DFT results

We ran Boltzmann equation in r2SCAN+rVV10 on Mg2HgSe3 in Cc and found that its mean width of the phonons, as a share of their frequency, at 300 K by the Boltzmann equation in r2SCAN is 2.90 % and its mean lattice thermal conductivity in r2SCAN with dispersion forces at 300 K is 1.27 W/(m K).
When Zr4BN in Imma is calculated with DFT-r2SCAN, the density is 6.12 g/cm³, the energy above competing phases is 49 meV/atom, the cohesive energy is 6.52 eV/atom and the states at Fermi level is 0.34 per eV per atom.
We ran DFT-r2SCAN on Hf3Ga3C in Fd-3m and found that its volume is 16 Å³ per atom.
We ran DFT-r2SCAN on Mn3CoSi in P2_13 and found that its volume is 12 Å³ per atom.
When HgSnAs2 in I-42d is calculated with Boltzmann equation in r2SCAN+rVV10 (remark: without scattering by electrons), the ratio of the best direction's lattice thermal conductivity to the worst's at 300 K by the Boltzmann equation in r2SCAN is 1.03, the lattice thermal conductivity in its worst direction at 300 K by the Boltzmann equation in r2SCAN is 0.97 W/(m K) and the mean lattice thermal conductivity at 300 K by the Boltzmann equation in r2SCAN is 1.00 W/(m K).
When Lu2Ir3Si5 in Ibam is calculated with DFT-r2SCAN, the density is 10.99 g/cm³, the energy above competing phases is -18 meV/atom, the cohesive energy is 6.32 eV/atom and the states at Fermi level is 0.31 per eV per atom.
When ZrW7 in P4/mmm is calculated with DFT-r2SCAN, the volume is 16 Å³ per atom.
We ran r2SCAN+rVV10, from the optical spectrum on TaW3 in Immm and found that its plasma energy of the free electrons is 6.67 eV.
When Ca4Al6CrO16 in I-4 is calculated with DFT-r2SCAN, the density is 2.62 g/cm³, the energy above competing phases is 22 meV/atom and the cohesive energy is 6.05 eV/atom.
When RaTi2O5 in Pnma is calculated with r2SCANh, the formation energy is -3.4 eV per atom.
When Ti5In2Sb in I4/mmm is calculated with DFT-r2SCAN, the density is 6.70 g/cm³, the energy above competing phases is 12 meV/atom, the cohesive energy is 4.19 eV/atom and the states at Fermi level is 0.80 per eV per atom.
We ran DFT-HSE06 on Pd(HF2)F4 in C2/m and found that its calculated band gap is 1.8 eV.
We ran DFT-r2SCAN on Sr4V4O11 in Cmmm and found that its density is 5.29 g/cm³, its energy above competing phases is 17 meV/atom, its cohesive energy is 5.96 eV/atom and its states at Fermi level is 0.17 per eV per atom.
We ran r2SCAN+rVV10 on Ga5As3S3 in Cm (temperature: 300, grain: 20) and found that its lattice thermal conductivity in its best direction at 300 K by the Boltzmann equation in r2SCAN is 14.06 W/(m K), its mean lattice thermal conductivity with one isotope of each element at 300 K by the Boltzmann equation in r2SCAN is 13.17 W/(m K), its share of the heat-carrying phonons' scattering that is by four-phonon collisions at 300 K by the Boltzmann equation in r2SCAN is 6.2 %, its free path beyond which half of the heat is carried at 300 K by the Boltzmann equation in r2SCAN is 172.6 nm, its lattice thermal conductivity along a at 300 K by the Boltzmann equation in r2SCAN is 14.00 W/(m K) and its lattice thermal conductivity along b at 300 K by the Boltzmann equation in r2SCAN is 11.42 W/(m K).
We ran G0W0@r2SCAN on Li2AgAl in F-43m and found that its lifetime of electrons at 2 eV by G0W0 is 4.5 fs, its inelastic mean free path of electrons at 2 eV by G0W0 is 4.6 nm, its inelastic mean free path of electrons at 5 eV by G0W0 is 2.1 nm, its lifetime of holes at 2 eV by G0W0 is 3.8 fs and its inelastic mean free path of holes at 2 eV by G0W0 is 3.2 nm.
When Ba3Co(CN)3 in P6_3/m (temperature: 300, mass of: Co, mass: 192.2) is calculated with Boltzmann equation in r2SCAN, with Co's mass set to 192.2, the share of the lattice thermal conductivity that is tunnelling between modes at 300 K by the Boltzmann equation in r2SCAN, with one element's mass changed is 4.72 %, the share of the heat-carrying phonons' scattering that is by four-phonon collisions at 300 K by the Boltzmann equation in r2SCAN, with one element's mass changed is 19.9 %, the free path beyond which half of the heat is carried at 300 K by the Boltzmann equation in r2SCAN, with one element's mass changed is 50.1 nm, the lattice thermal conductivity along a at 300 K by the Boltzmann equation in r2SCAN, with one element's mass changed is 2.42 W/(m K), the lattice thermal conductivity along b at 300 K by the Boltzmann equation in r2SCAN, with one element's mass changed is 2.42 W/(m K) and the lattice thermal conductivity along c at 300 K by the Boltzmann equation in r2SCAN, with one element's mass changed is 4.08 W/(m K).
When Th2Se2S in R-3m is calculated with rev-vdW-DF2, the density is 7.63 g/cm³, the energy above competing phases is 145 meV/atom and the states at Fermi level is 0.52 per eV per atom.
When In3Te2 in R-3m is calculated with vdW-DF3-opt2, the density is 6.44 g/cm³, the energy above competing phases is -11 meV/atom and the states at Fermi level is 0.39 per eV per atom.
We ran Boltzmann equation in r2SCAN+U, with Sr's mass set to 24.3 on SrV2O5 in Pmmn (temperature: 300, mass of: Sr, mass: 24.3) (remark: without scattering by spins) and found that its mean lattice thermal conductivity at 300 K by the Boltzmann equation in r2SCAN+U, with one element's mass changed is 8.82 W/(m K), its lattice thermal conductivity in its best direction at 300 K by the Boltzmann equation in r2SCAN+U, with one element's mass changed is 12.82 W/(m K), its lattice thermal conductivity in its worst direction at 300 K by the Boltzmann equation in r2SCAN+U, with one element's mass changed is 4.87 W/(m K), its ratio of the best direction's lattice thermal conductivity to the worst's at 300 K by the Boltzmann equation in r2SCAN+U, with one element's mass changed is 2.64, its mean lattice thermal conductivity with one isotope of each element at 300 K by the Boltzmann equation in r2SCAN+U, with one element's mass changed is 8.84 W/(m K) and its lattice thermal conductivity along a at 300 K by the Boltzmann equation in r2SCAN+U, with one element's mass changed is 12.82 W/(m K).
We ran DFT-r2SCAN on Mn2RhSn3 in Cmmm and found that its formation energy is -0.2 eV per atom.
When Bi2Sn3Te6 in R-3m is calculated with r2SCAN+rVV10, the electrons' distance to the next band at their edge is 0.18 eV, the holes' least distance to the next band, among the states near their edge is 0.30 eV, the hole mass in the lightest direction is 0.24 mₑ, the hole mass in the heaviest direction is 1.24 mₑ, the distance from the holes' edge to the other spin's is 0.00 eV and the holes' distance to the next band at their edge is 0.55 eV.
We ran r2SCAN+DMFT at 600 K with a fixed double counting on Fe4RhSi in P4/mmm and found that its resistivity's change with a tenth of the assumed scattering rate is 10 %, its paramagnet's power factor at 600 K by DMFT is 0.5 μW/(cm K²) and its paramagnet's electronic thermal conductivity at 600 K by DMFT is 13.1 W/(m K).
We ran DFT-r2SCAN on huntite (CaMg3(CO3)4) (remark: without LO-TO splitting) and found that its highest zone-center phonon is 1512 cm⁻¹.
When nickel titanate in R3c is calculated with r2SCAN+U, the magnetic moment is 0.0 μB per atom. Measurements on NiTiO3 (R-3) find a saturation moment per atom of 0.446 μB (in a saturating field, 1.5 K, pulsed-field magnetisation).